Simulation summary

We ran r²SCAN on Ba₂Rh₉Sc₃ in #123 (remark: the magnetic order is undecided) and found that its largest atom-resolved magnetic moment is 0.16 Bohr magnetons, its saturation magnetisation μ_0M_s is 0.03 T, its abs(P(EF)) is 7 % and its ferromagnetic stabilization energy relative to the lowest competing magnetic order is 0.0 meV per magnetic atom.

When CoNaS₂ in #164 is calculated with PBE, the formation energy per atom is -0.69 eV atom⁻¹.

We ran HSE06 on Ba₂BrSb in #166 and found that its computed Eg is 1.46 eV.

We ran r2SCAN+rVV10 on O₄RaU in #2 and found that its total magnetic moment per atom is 0.00 Bohr magnetons per atom.

We ran r2SCAN+rVV10 on the (001) surface of ZrVAs in I4/mmm and found that its E_vac − EF is 2.91 eV.

We ran r²SCAN on AuF₆Rb in #148 and found that its self-trapping energy EST of a hole is 0.54 eV and its position of the hole polaron level relative to the valence band edge is 1.34 eV.

When the (01-12) surface of delafossite YCuO2 in R-3m is calculated with r2SCAN+rVV10, the E_surf is 0.95 J m-2.

We ran r²SCAN on Si₄TaW in #180 and found that its V/N is 13.8 Å^3/atom.

When NiRhY₂ in #225 is calculated with r²SCAN, the V/N is 19.6 Å^3/atom.

When AsClO₃Pb in #148 is calculated with HSE06+D3, the computed smallest direct gap is 4.56 eV, the volumetric mass density is 6.15 g/cm3 and the energy relative to competing phases is 14 meV/atom.

We ran r2SCAN+rVV10 on AlNaSi₃(0001) in #156 (alternate slab termination) and found that its E_surf is 0.78 J m-2.

We ran PBE on the (10-12) surface of BaBeSi in P63/mmc and found that its E_vac − EF is 2.75 eV.

When AuInSr(101) in #62 is calculated with r2SCAN+rVV10, the E_vac − EF is 2.63 eV.

We ran r2SCAN+rVV10 on Be₂GeSe₄ in #82 and found that its volumetric mass density is 4.74 g/cm3 and its cohesive energy Ec is 3.87 eV atom⁻¹.

When LiSbSnTh(102) in #129 is calculated with PET-MAD, the transition-state energy ETS for dissociative adsorption of NH₃ (ML force field for both relaxation and energies) is -0.54 eV, the E_ads(NH₃, molecular) (MLIP energies and geometries) is -1.07 eV and the E_ads(dissociated NH₃, adjacent fragments, MLIP//MLIP) is -2.10 eV.

When Ga₃Ge₄Rh₃ in #121 is calculated with r²SCAN, the formation energy per atom is -0.40 eV atom⁻¹.

When BrK in #131 is calculated with r²SCAN, the V/N is 48.2 Å^3/atom. Measurements on BrK (Fm-3m) find a volume of 35.94 Å³/atom (diffraction).

When a neutral oxygen vacancy defect in double perovskite Ca₂NbO₆Sc is calculated with r²SCAN, the vacancy-induced change in total magnetic moment is 0.00 Bohr magnetons.

We ran PBE on Al₂Ca₂La₃Si₈ in #71 and found that its V/N is 22.7 Å^3/atom.

When BaCe₂Rh₆ in #164 is calculated with PBE, the total magnetic moment per atom is 0.00 Bohr magnetons per atom.

We ran r²SCAN on InLa₂ in #194 and found that its volumetric mass density is 6.57 g/cm3 and its cohesive energy Ec is 3.90 eV atom⁻¹.

We ran r²SCAN on Cl₄Li₂Mg in #65 and found that its V/N is 19.6 Å^3/atom.

We ran r2SCAN+D4 on CdI in C2/m and found that its total magnetic moment per atom is 0.00 Bohr magnetons per atom.

We ran r²SCAN on Ba3AlSnF5 in R-3m and found that its formation energy per atom is -3.19 eV atom⁻¹.